compound; space group; system; theory; remark; net moment [μB per atom]; experimental value
bismuth iron oxide (BiFeO3); #161; -1% biaxial strain in the (0001) plane; HSEsol; not the ground state; 1.00; BiFeO3 (perovskite): saturation moment per atom = 0.01 μB (in a saturating field, 5 K, weak ferromagnetism of canted antiferromagnet, epitaxial film, SQUID magnetometry)
Co4Nb4Ge7; I4/mmm; -; DFT-PBE; -; 0.00; -
vanadium oxymonochloride (VOCl); -; 2D slab; DFT-PBE; -; 0.67; -
CoNi3; #194; -; DFT-PBEsol; -; 0.92; CoNi3 (Fm-3m): saturation moment per atom = 0.9 μB (extrapolated to 0 K and infinite field, magnetic induction)
Co3Ta2Ti; #147; -; DFT-PBE; -; 0.02; -
CoHfNiSi2; #119; +0.75% shear strain between [100] and [001]; DFT-PBEsol; -; 0.09; -
O8RuV3; #47; -; DFT-PBEsol; -; 0.04; -
Cd2Mn2SeTe3; #8; +1.5% biaxial strain in the (001) plane; DFT (LDA); -; 1.25; -
NbO4Ru; #65; -; revPBE; -; 0.06; -
MoReSe4; #8; on the lattice of MoReTe4; DFT (LDA); -; 0.00; -
MoSn2S6; C2/m; +2% uniaxial strain along [100], other dimensions held; optB88-vdW; -; 0.07; -
MoN2V; #123; on the lattice of TiMoN2; RPBE; doubtful; 0.18; -
F4MnO4V3; #40; -; DFT-r2SCAN; -; 0.83; -
manganous chloride (MnCl2); #12; +2.25% shear strain between [100] and [010]; LDA+U; -; 0.00; -
Ni4O5Zn; #71; +2% biaxial strain in the (001) plane; DFT-PBE; -; 0.78; -
Mg4N4V; #215; spins ferromagnetic; DFT-PBEsol; -; 0.11; -
CdCrO2; #65; -; DFT-PBE; -; 0.07; -
CoFe3; #123; -; DFT-PBEsol; -; 2.28; CoFe3 (phase not stated): saturation moment per atom = 2.5 μB (approximate peak value of Fe-Co alloys near this composition)
Mn2Na2O7V; #2; -; PBE+U; -; 0.58; -
MnAuNiIn; F-43m; -; revPBE; -; 1.01; -
VSnS3Se; P3m1; -; DFT-PBE; -; 0.18; -
NiPt; #141; -; LAK; -; 0.69; Ni0.5Pt0.5 (alloy, Fm-3m): saturation moment per atom = 0.22 μB (average moment per atom)
Mn3FeCu3O8; P-1; -; DFT-r2SCAN; -; 0.01; -
AgGaMnNi; #99; -; DFT-PBE; -; 0.79; -
O4RuTa; #14; -; DFT-PBE; -; 0.10; -
CdMnTe2; #156; -; DFT-HSE06; not the ground state; 1.25; -
hexagonal gadolinium sesquioxide; #164; -2% uniaxial strain along [11-20]; DFT-PBE; -; 2.80; -
CaNiOS; #47; -; SCAN; -; 0.29; -
CoFeNiPd; #47; -; PW91; -; 1.42; Fe0.25Co0.25Ni0.25Pd0.25 (alloy, Fm-3m): saturation moment per atom = 1.458 μB (50 K, isothermal magnetization curve)
Br2Cl2CoMn; #12; -; DFT-PBE; not the ground state; 1.33; -
HfS3SeV; #156; -; rev-vdW-DF2; -; 0.18; -
Ag2Al2Co; #166; spins alternating (0001) planes; DFT-PBE; -; 0.00; -